Computed values

r²SCAN+U+rVV10 gives gadolinium copper oxide (GdCuO2) (R-3m) an enthalpy of formation of -2.56 eV per atom.
r²SCAN predicts that Sc5Ru4Pb (P4/mmm) has an enthalpy of formation of -0.58 eV per atom.
r²SCAN+rVV10 gives InPO4·H2O (P-1) an enthalpy of formation of -1.91 eV per atom.
r²SCAN gives the Co-Pt compound Co3Pt2 (Fdd2) an enthalpy of formation of -0.03 eV per atom.
r²SCAN predicts that magnesium hafnium nitride (MgHf2N3) (Pnma) has an enthalpy of formation of -1.77 eV per atom.
r²SCAN+U predicts that lanthanum vanadium oxide (La3VO6) (Cmc21) has an enthalpy of formation of -3.45 eV per atom.
r²SCAN predicts that RbCaBr3 (Pnma) has an enthalpy of formation of -2.22 eV per atom.
r²SCAN+rVV10 gives silver magnesium indium telluride (AgMg2InTe4) (I-42m) an enthalpy of formation of -0.67 eV per atom.
r²SCAN gives sodium tungsten oxide (Na2W2O7) (Cmc21) an enthalpy of formation of -2.34 eV per atom. When Na2W2O7 (Cmce) is measured, the formation enthalpy is -574.8 kcal/mol (298 K).
HSE gives Zn5Se4S (I-4) an enthalpy of formation of -0.89 eV per atom.
r²SCAN predicts that copper zinc indium sulfide (CuZn3InS5) (P1) has an enthalpy of formation of -0.83 eV per atom.
r²SCAN gives KScP2O7 (P21/c) an enthalpy of formation of -2.87 eV per atom.
r²SCAN+rVV10 predicts that As2 Ba5 O2 (Ima2) has an enthalpy of formation of -2.01 eV per atom.
r²SCAN gives tungsten manganese silicide (W2Mn3Si) (P63/mmc) an enthalpy of formation of -0.14 eV per atom.
r²SCAN predicts that NaPF6 (Fm-3m) has an enthalpy of formation of -2.95 eV per atom.
r²SCAN predicts that Al4SiC4 (P63mc) has an enthalpy of formation of -0.19 eV per atom.
r²SCAN+U gives barium titanium oxide (BaTi2O5) (Pnma) an enthalpy of formation of -3.38 eV per atom.
DFT-LDA predicts that Mo2GaC MAX phase (P63/mmc) has an enthalpy of formation of -0.19 eV per atom.
r²SCAN gives iron molybdenum oxide (FeMoO4) (P-1) an enthalpy of formation of -1.89 eV per atom. When FeMoO4 (phase not stated) is measured, the formation enthalpy is -1075 kJ/mol, or -1.8569 eV/atom (298 K).
r²SCAN+rVV10 predicts that LaNiRhIn (Pmma) has an enthalpy of formation of -0.58 eV per atom.
r²SCAN predicts that rhodium germanide (Rh2Ge3) (R-3c) has an enthalpy of formation of -0.28 eV per atom.
r²SCAN predicts that β-Li3TaO4 (C2/c) has an enthalpy of formation of -2.71 eV per atom.
r²SCAN gives Mn4Sb3As (P-6m2) an enthalpy of formation of -0.26 eV per atom.
r²SCAN predicts that Ga2Si2O7 (P21/c) has an enthalpy of formation of -2.55 eV per atom.
r²SCAN gives the Ca-Al compound Ca5Al9 (R-3m) an enthalpy of formation of -0.34 eV per atom.
r²SCAN+U gives cesium vanadium fluoride (Cs2VF5) (P4/mmm) an enthalpy of formation of -3.20 eV per atom.
r²SCAN+rVV10 gives lautite (CuAsS) (Pnma) an enthalpy of formation of -0.24 eV per atom. Experimentally, it has a formation enthalpy of -64.11 kJ/mol, or -0.2215 eV/atom (298 K, EMF with Cu+ solid electrolyte).
r²SCAN gives cesium silver fluoride (Cs3AgF6) (I4/mmm) an enthalpy of formation of -2.30 eV per atom.
r²SCAN+U gives niobium molybdenum oxide (Nb3MoO6) (P1) an enthalpy of formation of -2.33 eV per atom.
rev-vdW-DF2 predicts that BiScSe3 (P21/m) has an enthalpy of formation of -1.03 eV per atom.
GGA-PBEsol gives Ni7GaAs2 (I4/mmm) an enthalpy of formation of -0.28 eV per atom.
r²SCAN predicts that rubidium potassium aluminum oxide (Rb2KAlO3) (Cmme) has an enthalpy of formation of -2.11 eV per atom.